Nb12N13 (I-4m2) was studied in DFT (r2SCAN), where its volume equals 10.7 Å³ per atom.
Within DFT (r2SCAN), Ca3(PO4)2 (P-1) is found to have a volume of 13.0 Å³ per atom. In experiments on Ca3(PO4)2 (R-3m), the volume is 11.42 Å³/atom (diffraction).
Within DFT (r2SCAN), L12 Ni3Sn (Pm-3m) is found to have a volume of 12.5 Å³ per atom. Experiment gives it a volume of 13.03 Å³/atom (diffraction).
RbBa2Ni5Ge5 (P4/nmm) was studied in r2SCAN+rVV10, where its volume equals 22.5 Å³ per atom.
Within DFT (LDA), NiCu2Sn3 (P6_3/mmc) is found to have a volume of 17.1 Å³ per atom.
TaNCl2 (C2/m) was studied in r2SCAN+rVV10, where its volume equals 20.9 Å³ per atom.
NaAlHfO4 (Pnma) was studied in hybrid DFT (HSE06), where its volume equals 12.1 Å³ per atom.
Within hybrid DFT (HSE06), Ca2LaTaO6 (Pc) is found to have a volume of 13.6 Å³ per atom.
Within DFT (r2SCAN), AgAu2Sc2InO6 (C2/m) is found to have a volume of 14.1 Å³ per atom.
Within DFT (r2SCAN), Ba2Zr2CdAl7 (P-3m1) is found to have a volume of 26.9 Å³ per atom.
Within hybrid DFT (HSE06), YCu2ScTe2Se2 (P2_1/m) is found to have a volume of 24.6 Å³ per atom.
Within r2SCAN+U, Mg2FeTa2O8 (C2/c) is found to have a volume of 11.3 Å³ per atom.